HSE06 predicts that Ge replacing Si (Ge_Si) in Al5 Si1 in No. 157 (site fraction 1/12) has a density of states N(E) averaged over approximately EF ± 0.4 eV of 0.381 states/eV per atom. optB86b-vdW predicts that the (010) surface of TaW3 in Immm (9.0 Å film) (remark: doubtful: it includes the strain energy of another functional's geometry) has a surface formation energy of 3.5 J/m². r2SCAN predicts that N replacing O (N_O) (2-fold site) in Bi1 Hf2 Na1 O6 in No. 12 (site fraction 1/18) has a net μ_spin per cell of 1 μB and a largest atomic spin magnetic moment of 0.703 μB. PET-MAD-S 1.6+D3(BJ) (machine-learned potential) gives AgCd2AlTe4 in I-42m an elastic modulus C44 of 19.54 GPa, a highest Γ-point phonon frequency of the simulation cell of 299.3 cm-1, a VRH Poisson's ratio of 0.359, a polycrystalline longitudinal elastic wave velocity vl of 3.331 km s⁻¹, a polycrystalline shear wave velocity of 1.560 km s⁻¹ and a Debye temperature ΘD from the average sound velocity of 164.3 K. r2SCAN gives Al3 C1 Ta5 in No. 162 a lattice parameter along the a axis of 7.764 Å and a c-axis lattice parameter of 5.312 Å. r2SCAN predicts that Ni1 O3 Sr1(001) surface in No. 62 (film 5.3 angstroms in thickness) has a mean NN distance of 1.921 Å, a distance between the top and bottom atomic planes of the slab of 4.747 Å and a closest atom–atom distance of 1.730 Å. r2SCAN predicts that Li replacing Pd (Li_Pd) (5-fold site) in Ca2 Ge4 Pd3 Rh1 in No. 115 (Li doping level: 8.33%) has a density of states N(E) averaged over approximately EF ± 0.4 eV of 0.423 states/eV per atom. r²SCAN+D3(BJ) gives an atomically thin sheet of ordered Hf0.5Zr0.5Se0.5Te1.5 in No. 8 (1-layer) an E_form of -1.1 eV per atom. PBEsol predicts that a neutral N vacancy (site 5 of 8) in GaAl4B3N8 in Cm (48-atom cell) has a net μ_spin per cell of 1 μB and a largest atomic spin magnetic moment of 0.057 μB. r²SCAN+D3(BJ) predicts that In2 Se5 in No. 9 has an E_form of -0.5 eV per atom. OFR2 predicts that In replacing Al (In_Al) (site 1 of 3) in Al4 Au3 Ca2 Mg1 in No. 21 (site fraction 1/12) (remark: doubtful: it includes the strain energy of another functional's geometry) has a substitution energy of 0.5 eV. HSE12s gives Au3 Bi1 Mg2(110) surface in No. 123 (film 4.7 angstroms in thickness) (remark: doubtful) an electron work function of 3.9 eV. HSE06 predicts that Te1 Zn1(11-20) surface in No. 181 (film 11.4 angstroms in thickness) has a computed Eg^dir of 1.191 eV. When bulk Te1 Zn1 (F-43m) is measured, the band gap is 2.26 eV. r²SCAN+rVV10 predicts that Pt replacing Si (Pt_Si) in ringwoodite (Mg2SiO4) (site fraction 1/8) has a net μ_spin per cell of 2 μB and a largest atomic spin magnetic moment of 0.960 μB. PET-OMAD-S+D3(BJ) (machine-learned potential) gives ordered Mg0.5Hg0.5SiP2 in No. 82 an elastic modulus C44 of 46.66 GPa, a VRH Poisson's ratio of 0.321, a polycrystalline longitudinal elastic wave velocity vl of 5.603 km s⁻¹, a polycrystalline shear wave velocity of 2.879 km s⁻¹ and a Debye temperature ΘD from the average sound velocity of 352.6 K. r2SCAN predicts that Hf replacing Ta (Hf_Ta) in 6H-Ba4Ta2O9 in No. 176 (site fraction 1/4) has a net μ_spin per cell of 1 μB and a largest atomic spin magnetic moment of 0.189 μB.